DFT results

The (100) surface of MgZnO2 (space group Cmmm) (7.9 Å film) was studied in DFT (r2SCAN), where its surface formation energy equals 3.17 J m-2.
Ga6 S1 Se1 Te4 (space group Cm) was studied in r²SCAN+D3(BJ), where its formation energy equals -0.50 eV atom⁻¹.
the cesium thallium magnesium chloride CsTlMg₂Cl₆ (space group P6̄m2) was studied in DFT (LDA), where its conduction-band effective mass equals 0.52 mₑ.
The (11-20) surface of Pb2SSe (space group R-3m) (4.3 Å film) was studied in HSE03, where its ionization energy equals 5.21 eV.
Within PW91, Cl replacing N (Cl_N) (site 1 of 3) in C2 Hf2 N3 Ti3 (space group R3m) (with 16.7% chlorine) is found to have a N(E) within ~0.4 eV of EF of 0.411 states/eV per atom.
Within hybrid DFT (HSE06), a neutral C vacancy defect (Vac_C) (site 1 of 4) in C2 Si1 (space group P3m1) (-1.2% equibiaxial strain in (0001) ∥ cubic {111}, supercell size: 24 atoms) is found to have a computed maximum bandgap in the neighbourhood of the Fermi energy of 0.642 eV and a computed HOMO-LUMO energy gap ΔEHL of 0.637 eV.
Ag1 As1 Bi1 I1 (112̄0) (space group P3m1) (film 6.4 angstroms in thickness) was studied in PET-OMat-S (machine-learned potential), where its surface formation energy equals 0.26 J m-2.
The (110) surface of Al (space group Fm-3m) (8.5 Å film) was studied in DFT-PBEsol (remark: doubtful), where its N(E) within ~0.2 eV of EF equals 0.538 states/eV per atom.
Within optB88-vdW, Ge2 Hf1 Si2 Ti1 (110) (space group F222) (film 4.3 angstroms in thickness) is found to have a N(E) within ~0.2 eV of EF of 0.493 states/eV per atom.
HP3-SiS₂ (110) (film 9.5 angstroms in thickness) was studied in DFT (LDA), where its E_vac − E_CBM equals 4.55 eV.
Ge1 Si1 W1 (100) (space group C2/m) (film 8.0 angstroms in thickness) was studied in DFT (r2SCAN), where its workfunction equals 4.60 eV.
Within DFT (r2SCAN), a neutral As-on-Ni antisite defect (As_Ni) in nickeline (NiAs) (space group P6₃/mmc) (nickel-rich, 32 atoms/cell) is found to have an E_form of 3.09 eV.
Within DFT (r2SCAN), Cr substituting for W in WMo2 (space group P-3m1) (16.7% Cr) is found to have a N(E) within ~0.4 eV of EF of 0.547 states/eV per atom.
Within PBE+rVV10L, P replacing Ge (P_Ge) in C1 Ge1 Si2 (space group P3m1) (with 25% phosphorus) is found to have a N(E) within ~0.4 eV of EF of 0.263 states/eV per atom.
The (10-10) surface of Ti4Al2CN (space group P-3m1) (10.4 Å film) was studied in DFT-PBEsol, where its surface formation energy equals 2.82 J m-2.
B20 CoSi (space group P2₁3) was studied in DFT (LDA), where its cell volume per atom equals 10.4 Å3/atom.
Within PBE+D3(BJ), a freestanding sheet of Cr1 Si1 Te3 (space group R3̄) (1L nanosheet) is found to have a cleavage energy Ecl of 0.43 J m-2.
P substituting for C (site 2 of 6) in TiSiC2 (space group P3m1) (1 in 24) was studied in DFT (LDA) (remark: doubtful: the moment doesn't fit the electron count, so bands are partly filled on this k-mesh), where its total magnetic moment per cell equals 0.875 μ_B and its highest spin magnetic moment among all atomic sites equals 0.078 μ_B.
intermetallic CoAg (112̄0) (space group R3̄m) (film 9.3 angstroms in thickness) was studied in SevenNet-l3i5 (machine-learned potential), where its surface formation energy equals 1.19 J m-2.
Within DFT-PBE, a (001) slab of tantalum carbide Ta₄C₅ (space group I4/m) (film 6.6 angstroms in thickness) is found to have a surface formation energy of 1.47 J m-2.
Within DFT-PBE, zinc-blende GaN (space group F-43m) is found to have a cell volume per atom of 11.8 Å3/atom. In the lab, GaN (P63mc) shows a volume of 11.52 Å³/atom (diffraction).
the tungsten boride W₂B (space group I4/mcm) (at a (001) biaxial strain of -2%) was studied in DFT-PBE, where its cell length a equals 5.470 Å and its lattice parameter c equals 4.881 Å. Experimentally, unstrained W2B (C16, I4/mcm) has a = 5.568, c = 4.744 Å.
Within DFT (r2SCAN), intermetallic FePt₂Ag (space group C2/m) is found to have a magnetization M of 1.05 Bohr magnetons per atom.
Within DFT-PBE, Hf2 O12 Si3 Zr1 (space group P1) (remark: doubtful: it includes the strain energy of another functional's geometry) is found to have a formation energy of -3.03 eV atom⁻¹.